ordered Cs2PdTe1.5Se0.5 in Cmc21, ordering with Cm symmetry, 50% of pairs unlike by PBEsol → formation enthalpy -0.84 eV atom⁻¹
CdO2Pb in Pmm2, P = 8 GPa by PBEsol+D3(BJ) → calculated bandgap 0.64 eV
CaPtSe3 in P63/mmc by MACE-MPA-0 (machine-learned potential) (remark: doubtful: it relaxed to a cell whose proportions differ from the given one's by over 8%; without LO-TO splitting) → highest Γ-point phonon frequency 219 1/cm
Sr2CoN2O8 in C2/m, at 4 GPa by PBEsol+DMFT → largest persistent d-electron local moment in the paramagnet 2.821 μ_B, largest instantaneous d-shell magnetic moment 2.859 μ_B
ordered Mg0.25Cd0.5Zn0.25S in P-42m, at the lattice parameters of MgCd2ZnSe4 by PBEsol → arithmetic mean of the Voigt and Reuss shear moduli 21.94 GPa, Hill-averaged Young's modulus 53.74 GPa, C11 53.08 GPa, C12 22.38 GPa, C13 22.79 GPa
wolframite indium orthotantalate, (010) in-plane biaxial strain of -2% by PBEsol → calculated bandgap 3.71 eV
ordered KAl0.5Ga0.5Se2 in P1 by PET-OMAD-S (machine-learned potential) → aggregate shear-wave velocity V_S 1.587 km/s, θ_D from elastic constants 171.0 K
SrPd3Ge in Imma by PBEsol → DOS within ~0.2 eV of E_F 0.417 states/eV per atom, arithmetic mean of the Voigt and Reuss shear moduli 32.97 GPa, Hill-averaged Young's modulus 87.81 GPa, polycrystalline Poisson's ratio ν (Hill average) 0.332, aggregate compressional wave velocity V_P 4.088 km/s, aggregate shear-wave velocity V_S 2.052 km/s
Ba2HfO4 in I4/mmm, (110) in-plane biaxial strain of +1% by PBEsol → lattice parameter a 4.142 Å, c-axis length 13.46 Å, mass per unit volume 7.437 g/cm3, average distance from each atom to its closest neighbor 2.245 Å, shortest O–neighbor distance in the first coordination shell 2.071 Å, d_max from O to its first coordination shell 2.100 Å
cementite-type trinickel carbide by vdW-DF-cx (remark: doubtful: it includes the strain energy of another functional's geometry) → total energy with respect to the R-3c structure 11.48 meV per atom
AlPt5 in Cmmm by EAM (force field) → mean atomic volume 15.0 Å3/atom
UReB3 in P63/mmc, +2.4% uniaxial strain along [11-20] by PBEsol (remark: without LO-TO splitting) → highest Γ-point phonon frequency 939 1/cm
C15 ZrFe2 in Fd-3m by mBEEF → formation enthalpy -0.26 eV atom⁻¹ [lab value: formation enthalpy = -75 kJ/mol, or -0.2591 eV/atom (298.15 K, value recommended from a review of earlier thermodynamic measurements)]
Pd2PtYb in P4/mmm, (001) in-plane biaxial strain of +1.6% by r2SCAN (remark: doubtful) → c-axis length 3.940 Å, average distance from each atom to its closest neighbor 2.868 Å, shortest Yb–neighbor distance in the first coordination shell 2.868 Å
NaNbO3 in Pm-3m, at 8 GPa by r2SCAN → lowest optical-branch frequency at the BZ center (negative for an imaginary mode) -160.8 1/cm
S9Sb2Si3 in P63/m, (0001) in-plane biaxial strain of +2% by r2SCAN+D3(BJ) → lattice parameter a 8.578 Å, c-axis length 11.47 Å, mass per unit volume 2.800 g/cm3, average distance from each atom to its closest neighbor 2.171 Å, shortest Sb–neighbor distance in the first coordination shell 2.485 Å, d_max from Sb to its first coordination shell 2.485 Å
CdHfMgZn in Cm by PET-OMAD-S (machine-learned potential) → arithmetic mean of the Voigt and Reuss shear moduli 41.03 GPa, Hill-averaged Young's modulus 105.5 GPa, frequency of the highest optical mode at Γ in the computed cell 255.9 1/cm, E − E(Pmmm ordering) -8.109 meV per atom, polycrystalline Poisson's ratio ν (Hill average) 0.286, aggregate compressional wave velocity V_P 4.028 km/s
Cd2Se3Sn5Te4 in Imm2 by PBEsol → formation enthalpy -0.33 eV atom⁻¹
C13H9BrN2O2S in P21/c by HSE06+D3 → calculated minimum direct band gap 2.836 eV
Co2Ga2Se5 in P-3m1 by LDA (remark: doubtful) → DOS within ~0.2 eV of E_F 0.544 states/eV per atom
Ca2Cu4Ga3Mg in P-4m2 by PBEsol → lowest optical-branch frequency at the BZ center (negative for an imaginary mode) 39.59 1/cm
NiAs-type titanium(II) selenide in P63/mmc by r2SCAN (remark: without LO-TO splitting) → highest Γ-point phonon frequency 265 1/cm
Ac2HfN2O2 in I4/mmm by HSE06 → spectral reflectance at 589 nm 18.11 %, refractive index at a wavelength of 589 nm 2.482, imaginary refractive index (589 nm) 0.002, refractive index at a wavelength of 193 nm 2.266, imaginary refractive index (193 nm) 0.931
NiPt9Ta2 in P4/mmm by SevenNet-0 (machine-learned potential) → mean atomic volume 15.5 Å3/atom
Ag2Co2Cu3 in I4mm by r2SCAN+rVV10 (remark: doubtful: it includes the strain energy of another functional's geometry) → formation enthalpy 0.24 eV atom⁻¹
C5H6IN3O2 in P212121, P = 0.5 GPa by HSE06+D3(BJ) → calculated minimum direct band gap 2.599 eV [lab value: C5H6IN3O2 (P212121) at ambient pressure: optical gap = 2.53 eV (UV-Vis transmission cutoff)]
CoHf4Ru3 in Pmmm, (001) in-plane biaxial strain of +0.5% by PBEsol → mean atomic volume 16.2 Å3/atom
Mn7S2Te5 in R3m, at the lattice parameters of Zn7S2Te5 by PBEsol+DMFT → largest persistent d-electron local moment in the paramagnet 4.775 μ_B, largest instantaneous d-shell magnetic moment 4.799 μ_B
MgMnSi in P4/nmm by HSE06 → calculated bandgap 0.00 eV
AgCuIr2Ni12 in Cmmm by r2SCAN → lattice parameter a 7.052 Å, length of lattice vector b 10.20 Å, c-axis length 5.160 Å, mass per unit volume 11.28 g/cm3, average distance from each atom to its closest neighbor 2.461 Å
Ge6H22N2O6P2 in P21/c by r2SCAN+D3(BJ) → formation enthalpy -0.51 eV atom⁻¹
antipolar orthorhombic zirconium(IV) oxide by rigid-ion Morse (force field) → mean atomic volume 11.4 Å3/atom [lab value: ZrO2 (P21/c): volume = 11.72 Å³/atom (diffraction)]